- rhombohedral HfLa2O6Sr in R3, no. 146: r2SCAN theoretical largest spacing between adjacent energy levels near the Fermi level 4.722 eV, theoretical HOMO-LUMO gap 4.722 eV
- monoclinic CdS3Zn2 in Cm, no. 8, neutral S monovacancy (site 6 of 6), cell size N_atoms = 36: HSE06 theoretical largest spacing between adjacent energy levels near the Fermi level 2.845 eV, theoretical HOMO-LUMO gap 2.845 eV
- Hf3Zr2S6Se4 in P3m1, neutral S vacancy (site 2 of 6), 45-atom cell: r2SCAN+D3(BJ) theoretical largest spacing between adjacent energy levels near the Fermi level 0.413 eV, theoretical HOMO-LUMO gap 0.000 eV
- tetragonal AgFeI4 in I-4, no. 82, Se dopant on an I site, 5% Se doping: r2SCANh (remark: not the ground state; doubtful) theoretical largest spacing between adjacent energy levels near the Fermi level 0.679 eV, theoretical HOMO-LUMO gap 0.679 eV
- orthorhombic CaO4Tl2 in Cmcm, no. 63, Mg dopant on a Ca site, site fraction 1/6: HSE06 theoretical largest spacing between adjacent energy levels near the Fermi level 0.994 eV, theoretical HOMO-LUMO gap 0.994 eV
- monoclinic ClSbSe in P21/m, no. 11, neutral Se antisite on the Sb site, cell size N_atoms = 24: HSE06+D3(BJ) (remark: doubtful) theoretical largest spacing between adjacent energy levels near the Fermi level 0.510 eV
- MgVO3 in Cmcm, As substituting for O (4-fold site), 1 in 18: vdW-DF-cx (remark: doubtful) theoretical largest spacing between adjacent energy levels near the Fermi level 0.510 eV
- hexagonal MgMoN2 in P63/mmc, no. 194, Ga dopant on a Mg site, site fraction 1/8: HSE06 theoretical largest spacing between adjacent energy levels near the Fermi level 0.504 eV, theoretical HOMO-LUMO gap 0.000 eV
- monoclinic CaF8Zn3 in Cm, no. 8, neutral F monovacancy (site 4 of 8), cell size N_atoms = 36: PBEsol theoretical largest spacing between adjacent energy levels near the Fermi level 3.520 eV, theoretical HOMO-LUMO gap 0.000 eV
- tetragonal ordered GaP0.8Sb0.2 in I-4, no. 82, neutral Ga monovacancy (next to 3 P and 1 Sb), cell size N_atoms = 30: HSE06 theoretical largest spacing between adjacent energy levels near the Fermi level 1.254 eV, theoretical HOMO-LUMO gap 0.000 eV
- RbKPb2I6 in R3, S substituting for I (site 1 of 2), 1 in 18: HSE06 theoretical largest spacing between adjacent energy levels near the Fermi level 2.199 eV, theoretical HOMO-LUMO gap 0.000 eV
- Mg2CuAlSe4 in I-42m: HSE06 theoretical largest spacing between adjacent energy levels near the Fermi level 2.736 eV, theoretical HOMO-LUMO gap 2.736 eV
- cubic Ge2N4Sn in Fd-3m, no. 227, neutral N monovacancy, cell size N_atoms = 28: LDA theoretical largest spacing between adjacent energy levels near the Fermi level 1.163 eV, theoretical HOMO-LUMO gap 0.000 eV
- orthorhombic Pb7S5SeTe in Imm2, no. 44: HSE06 theoretical largest spacing between adjacent energy levels near the Fermi level 0.627 eV, theoretical HOMO-LUMO gap 0.627 eV
- rhombohedral BaO8S2V in R-3, no. 148: HSE06 theoretical largest spacing between adjacent energy levels near the Fermi level 4.693 eV, theoretical HOMO-LUMO gap 4.693 eV, maximum local spin moment 2.484 μ_B
- tetragonal digallium pentatelluride in I4/m, no. 87, Cu dopant on a Te site (4-fold site), site fraction 1/20: r2SCAN (remark: doubtful) theoretical largest spacing between adjacent energy levels near the Fermi level 0.490 eV; vs measured: Ga2Te5 (I4/m): smallest direct gap 1.36 eV (film, optical absorption corrected for scattering)
- monoclinic Cd3O8Sn2Zn in Pm, no. 6, neutral Sn monovacancy (site 2 of 2), cell size N_atoms = 28: PBEsol theoretical largest spacing between adjacent energy levels near the Fermi level 0.485 eV, theoretical HOMO-LUMO gap 0.000 eV
- trigonal magnesium orthosilicate in P-3m1, no. 164, Ru dopant on a Mg site (site 1 of 2), site fraction 1/8: DD-r2SCANH theoretical largest spacing between adjacent energy levels near the Fermi level 5.854 eV, theoretical HOMO-LUMO gap 5.854 eV; vs measured: undoped Mg2SiO4 (forsterite, Pnma): band gap 8.4 eV (single crystal)
- monoclinic AlAs7Ga6 in C2, no. 5, neutral Ga antisite on the As site (site 1 of 4), cell size N_atoms = 56: PBEsol theoretical largest spacing between adjacent energy levels near the Fermi level 0.360 eV, theoretical HOMO-LUMO gap 0.000 eV
- trigonal BaMnP2Se8 in P-3, no. 147: HSE06 (remark: doubtful) theoretical largest spacing between adjacent energy levels near the Fermi level 0.489 eV
- MgZrTiO5 in Cm, neutral Zr vacancy (site 2 of 2), 48-atom cell: r2SCAN theoretical largest spacing between adjacent energy levels near the Fermi level 1.678 eV, theoretical HOMO-LUMO gap 1.113 eV
- Sr2PAt in R-3m, neutral At-on-Sr antisite, 28-atom cell: PBEsol (remark: doubtful) theoretical largest spacing between adjacent energy levels near the Fermi level 0.648 eV
- monoclinic Br2CaH2O2Pb in Cm, no. 8, S dopant on an O site (3-fold site), site fraction 1/8: HSE06 (remark: doubtful: it relaxed to a cell whose proportions differ from the given one's by over 8%) theoretical largest spacing between adjacent energy levels near the Fermi level 3.939 eV, theoretical HOMO-LUMO gap 3.939 eV
- Hf2WIrO8 in Cmmm, neutral O vacancy (next to 2 Hf and 1 Ir), 24-atom cell: r2SCAN (remark: doubtful) theoretical largest spacing between adjacent energy levels near the Fermi level 0.533 eV, theoretical HOMO-LUMO gap 0.533 eV
- monoclinic PbS2Sn in P21/c, no. 14: LDA theoretical largest spacing between adjacent energy levels near the Fermi level 0.973 eV, theoretical HOMO-LUMO gap 0.973 eV; vs measured: PbS2Sn (Pnma): optical gap 1.05 eV
- zirconium disulfide, P dopant on a S site in a sheet, site fraction 1/24: LDA theoretical largest spacing between adjacent energy levels near the Fermi level 0.977 eV, theoretical HOMO-LUMO gap 0.000 eV
- LaTaO4 in Cmc21: GAM theoretical largest spacing between adjacent energy levels near the Fermi level 3.226 eV, theoretical HOMO-LUMO gap 3.226 eV
- tetragonal CaN2Sn in I-42d, no. 122, P dopant on a N site, site fraction 1/16: r2SCAN theoretical largest spacing between adjacent energy levels near the Fermi level 1.560 eV, theoretical HOMO-LUMO gap 1.560 eV; vs measured: undoped CaN2Sn (R-3m): band gap 2.3 eV (UV-vis diffuse reflectance)
- α-PbO2-type SnO2 in Pbcn, Lu substituting for Sn, 25% Lu: mBJ theoretical largest spacing between adjacent energy levels near the Fermi level 2.703 eV, theoretical HOMO-LUMO gap 0.566 eV; vs measured: SnO2 (Pbcn): band gap 3.74 eV (film, optical transmission)
- orthorhombic Ba2CaF6 in Immm, no. 71, Cs dopant on a Ba site, site fraction 1/8: PBEsol theoretical largest spacing between adjacent energy levels near the Fermi level 6.641 eV, theoretical HOMO-LUMO gap 0.000 eV
- majindeite (Mg2Mo3O8): DD-r2SCANH (remark: doubtful: a label or description may not fit the structure that was computed) theoretical largest spacing between adjacent energy levels near the Fermi level 2.045 eV, theoretical HOMO-LUMO gap 2.045 eV
- MoSTe in Pnma, Br substituting for S, 1 in 8: r2SCAN+rVV10 theoretical largest spacing between adjacent energy levels near the Fermi level 0.625 eV, theoretical HOMO-LUMO gap 0.000 eV